Task: estimate the r2SCAN+rVV10 result for a Cr-on-W substitution in MoWTe4 (space group Cm, monoclinic) (substituted fraction x = 1/6).
Answer: length of lattice vector a 14.35 Å, lattice constant b 3.554 Å, cell length c 6.155 Å, average distance from the impurity site to the 6 nearest atoms 2.680 Å and ΔV_atom/V_atom 0.069 %

Q: What does HSE03 give for a sheet of V2Cl2FBr3 (remark: doubtful: it includes the strain energy of another functional's geometry)?
A: The E_mix (reference: V2Cl3Br3 and V2F3Br3 sheets of the same type) is -23.14 meV atom⁻¹.

Task: estimate the PBEsol+D3(BJ)+U result for ZnBe3STe3 (space group R3m, rhombohedral).
Answer: hole effective mass (harmonic mean over directions) 0.305 m_0

Task: estimate the LAK result for 3R-CuLaO2(11-20) surface (7.6-Å-thick slab).
Answer: ionization potential 3.81 eV

Task: estimate the PBEsol result for CdZnAu2 (space group P2/m, monoclinic).
Answer: mean density of states in a window of roughly ±0.4 eV centred on EF 0.293 states/eV per atom and formation energy referenced to the R-3m phases of AuCd and AuZn 28.14 meV atom⁻¹

Task: estimate the revTPSS result for PbSrGe2O6 (space group P4/mmm, tetragonal) (remark: doubtful: it includes the strain energy of another functional's geometry).
Answer: ΔHf -1.87 eV per atom

Q: What does WC give for tungsten mononitride(10-10) surface (space group P63mc, hexagonal) (10.0-Å-thick slab)?
A: The theoretical E_gap is 0.00 eV.

Q: What does TPSS give for NbTaCN (space group Pmm2, orthorhombic)?
A: The mean density of states in a window of roughly ±0.4 eV centred on EF is 0.529 states/eV per atom.

Q: What does rev-vdW-DF2 give for TiGeSi(010) surface (space group Fdd2, orthorhombic) (10.8-Å-thick slab) (remark: doubtful: it includes the strain energy of another functional's geometry)?
A: The surface energy is 1.89 J m⁻².

As measured, TiO2 (phase not stated) has an ionisation energy of 7.3 eV.
Q: What does PBEsol give for the (100) surface of TiO2(B) (space group C2/m) (11.6 Å film) (remark: doubtful: a label or description may not fit the structure that was computed)?
A: The ionization potential is 6.09 eV.

Task: estimate the PBEsol result for a neutral P vacancy in Ga2Al2N3P (space group P3m1) (32-atom cell, from the pure elements).
Answer: formation energy E_f 0.07 eV

Q: What does PET-OMat-S (machine-learned potential) give for a neutral Ta monovacancy in NbTaC2 (space group P3m1, trigonal) (36-atom simulation cell, with respect to the elemental phases)?
A: The formation energy E_f is 4.39 eV.

In experiments on Si2N2O (Cmc21), a = 8.871, b = 5.491, c = 4.85 Å (diffraction, on the paper's own axes).
Task: estimate the PBE result for sinoite (disilicon dinitride oxide).
Answer: length of lattice vector a 8.964 Å, lattice constant b 5.547 Å and cell length c 4.896 Å

Q: What does LDA give for LaRu2P2 (space group I4/mmm)?
A: The mean density of states in a window of roughly ±0.2 eV centred on EF is 0.500 states/eV per atom.

Q: What does r²SCAN give for SiGe7 (space group P-43m, cubic)?
A: The ΔHf is 0.01 eV per atom.

Task: estimate the r²SCAN result for NiIr2RuSi8 (space group P2/m, monoclinic).
Answer: average volume per atom 14.6 Å³/atom

Q: What does r²SCAN give for InAuO2 (space group R-3m, rhombohedral)?
A: The mean density of states in a window of roughly ±0.4 eV centred on EF is 0.104 states/eV per atom.

In experiments on the (110) surface of CdTe (F-43m), the ionisation energy is 5.8 eV ((110) face).
Q: What does PBEsol give for cadmium(II) telluride(110) surface (6.9-Å-thick slab)?
A: The ionization potential is 5.25 eV.

Q: What does r²SCAN give for GaNi2Mg (space group Fm-3m, cubic)?
A: The length of lattice vector a is 5.847 Å, the ρ_calc is 7.025 g/cc, the average nearest-neighbor distance is 2.532 Å and the smallest interatomic separation is 2.532 Å.

Task: estimate the PBEsol0 result for In2Sc2YN5(010) surface (space group Imm2, orthorhombic) (9.2-Å-thick slab).
Answer: CBM depth below vacuum 2.16 eV

Q: What does PBEsol give for VNbN2(11-20) surface (space group P3m1, trigonal) (6.1-Å-thick slab)?
A: The ionization potential is 4.24 eV.

Q: What does PET-MAD-S 1.6 (machine-learned potential) give for InGa2Al3P5N (space group Cm)?
A: The average volume per atom is 19.3 Å³/atom.

Q: What does PBEsol give for GaInNSb(11-20) surface (space group R3m, rhombohedral) (3.9-Å-thick slab)?
A: The surface energy is 0.31 J m⁻².

Task: estimate the PBE result for Al2CuTi (space group Imm2, orthorhombic).
Answer: average volume per atom 15.1 Å³/atom

Q: What does PBE+D3(BJ) give for a sheet of HfNb3S8 (space group P-3m1) (2 layers)?
A: The average nearest-neighbor distance is 2.479 Å, the distance between the outermost atomic planes is 8.843 Å and the mean layer spacing is 5.766 Å.

Q: What does SevenNet-l3i5 (machine-learned potential) give for a neutral Ti-on-Hf antisite in HfTiN (space group Cmmm) (24-atom cell, from the pure elements)?
A: The formation energy E_f is -0.01 eV.

Q: What does LDA give for the (100) surface of MoGeSi (space group Pmn21) (6.7 Å film)?
A: The mean density of states in a window of roughly ±0.2 eV centred on EF is 0.359 states/eV per atom.

Task: estimate the PBE result for NbTaNa2O6(11-20) surface (space group R-3, rhombohedral) (8.3-Å-thick slab).
Answer: theoretical E_gap 2.51 eV

Task: estimate the MACE-MPA-0 (machine-learned potential) result for an O-on-N substitution (site 6 of 6) in AlGa3In2N6 (space group P3m1, trigonal) (substituted fraction x = 1/24).
Answer: substitution energy -2.13 eV

Q: What does PBEsol give for the (110) surface of CoFe3 (space group P4/mmm) (4.0 Å film)?
A: The average nearest-neighbor distance is 2.342 Å, the slab thickness between the outermost nuclei is 1.941 Å and the smallest interatomic separation is 2.328 Å.

Q: What does PBE give for a 2D sheet of zirconium triselenide?
A: The ΔHf is -1.09 eV per atom.

Task: estimate the HSEsol result for Li4GeSiS6(010) surface (space group Cm, monoclinic) (5.9-Å-thick slab).
Answer: theoretical Eg^dir 3.571 eV